Task: estimate the r²SCAN result for Zn3CdS3Te (space group P3m1) (at a pressure of 1 GPa).
Answer: volume per atom 23 Å3/atom

Task: estimate the optB86b-vdW result for PdNb2 (space group I4/mcm) ((001) plane strained biaxially by -0.8%).
Answer: volume per atom 17 Å3/atom

Q: What does PBEsol+D3(BJ) give for SrO4Br2 (space group Ccce) (remark: doubtful: it relaxed to a cell whose proportions differ from the given one's by over 8%)?
A: The volume per atom is 16 Å3/atom.

Task: estimate the GGA-PBEsol result for Zr3N4 (space group Fd-3m).
Answer: volume per atom 13 Å3/atom
In the lab, Zr3N4 (I-43d) shows a volume of 10.94 Å³/atom (diffraction).

Q: What does r²SCAN+rVV10 give for SnGa2Cu2 (space group P-3m1)?
A: The volume per atom is 17 Å3/atom.

Q: What does GGA-PBEsol give for GaAlB2N4 (space group Cm)?
A: The volume per atom is 8 Å3/atom.

Task: estimate the r²SCAN+D3(BJ)-ATM result for TaLaBa2O6 (space group R-3) ((0001) plane strained biaxially by -3%).
Answer: volume per atom 16 Å3/atom

Task: estimate the r²SCAN result for Ti2Pr2O5S2 (space group I4/mmm).
Answer: volume per atom 16 Å3/atom

Q: What does optB88-vdW give for Cu2SiSe2Te (space group Imm2)?
A: The volume per atom is 24 Å3/atom.

Task: estimate the r²SCAN+rVV10 result for PtAgNaH6 (space group P312).
Answer: volume per atom 11 Å3/atom

Q: What does r²SCAN+rVV10 give for NaNCO (space group R3m) (at a pressure of 7.5 GPa)?
A: The volume per atom is 11 Å3/atom.
Experimentally, NaNCO (R3m) at ambient pressure has a volume of 13.93 Å³/atom (diffraction).

Q: What does LAK give for Mo3Nb (space group Immm)?
A: The volume per atom is 17 Å3/atom.

Task: estimate the GGA-PBEsol result for W10NbTa (space group P-1).
Answer: volume per atom 16 Å3/atom

Q: What does vdW-DF2 give for PtWTaTi (space group P4mm)?
A: The volume per atom is 18 Å3/atom.

Q: What does GFN1-xTB (tight binding) give for SiGe2 (space group Imm2)?
A: The volume per atom is 24 Å3/atom.

Task: estimate the PET-OMAD-S (machine-learned potential) result for Si5C3Ge2 (space group I-4m2) ((001) plane strained biaxially by +1.6%).
Answer: volume per atom 14 Å3/atom

Task: estimate the r²SCAN+rVV10 result for 3R-MoTe2 ((0001) plane strained biaxially by +1.5%).
Answer: volume per atom 26 Å3/atom
As measured, unstrained MoTe2 (P63/mmc) has a volume of 24.96 Å³/atom (diffraction).

Q: What does mBEEF give for AgMnCdAlO4 (space group I-4)?
A: The volume per atom is 14 Å3/atom.

Q: What does HSE give for Sc3GaN4 (space group C2/m)?
A: The volume per atom is 11 Å3/atom.

Q: What does MACE-MPA-0 (machine-learned potential) give for Cu2AsTe (space group P-6m2)?
A: The volume per atom is 19 Å3/atom.

Q: What does MACE-MPA-0 (machine-learned potential) give for InLaCa2O (space group P4/mmm)?
A: The volume per atom is 24 Å3/atom.

Task: estimate the SevenNet-0+D3(BJ) (machine-learned potential) result for monoclinic Y2O3 (space group C2/m).
Answer: volume per atom 14 Å3/atom
Measurements on Y2O3 (Ia-3) find a volume of 14.91 Å³/atom (diffraction).

Q: What does r²SCAN+rVV10 give for beta-PbO?
A: The volume per atom is 19 Å3/atom.
When PbO (Pbcm) is measured, the volume is 19.30 Å³/atom (diffraction).

Q: What does r²SCAN+SOC give for Ru2BaP2 (space group Fmmm)?
A: The volume per atom is 20 Å3/atom.

Task: estimate the PET-OMAD-S (machine-learned potential) result for Pb2Si3Ge5 (space group R3m).
Answer: volume per atom 25 Å3/atom

Q: What does GGA-PBEsol give for Zn4Ca2SiGe3 (space group Amm2) (remark: doubtful: it relaxed to a cell whose proportions differ from the given one's by over 8%)?
A: The volume per atom is 18 Å3/atom.

Q: What does PET-OMat-S (machine-learned potential) give for Ti6IrBi (space group Pm-3) (+0.5% biaxial strain in the (001) plane)?
A: The volume per atom is 17 Å3/atom.

Q: What does SCAN+rVV10 give for ScSeF (space group P4/nmm)?
A: The volume per atom is 15 Å3/atom.

Q: What does GGA-PBEsol give for Zr2Pt3In2 (space group R-3m)?
A: The volume per atom is 20 Å3/atom.

Q: What does DFT-LDA give for Cd4SeTe3 (space group P4/mmm)?
A: The volume per atom is 25 Å3/atom.

Task: estimate the PET-OMat-S (machine-learned potential) result for L12 Rh3Sc.
Answer: volume per atom 15 Å3/atom
As measured, it has a volume of 14.93 Å³/atom (diffraction).

Q: What does vdW-DF-C09 give for Co2LaMgP2 (space group P-3m1)?
A: The volume per atom is 15 Å3/atom.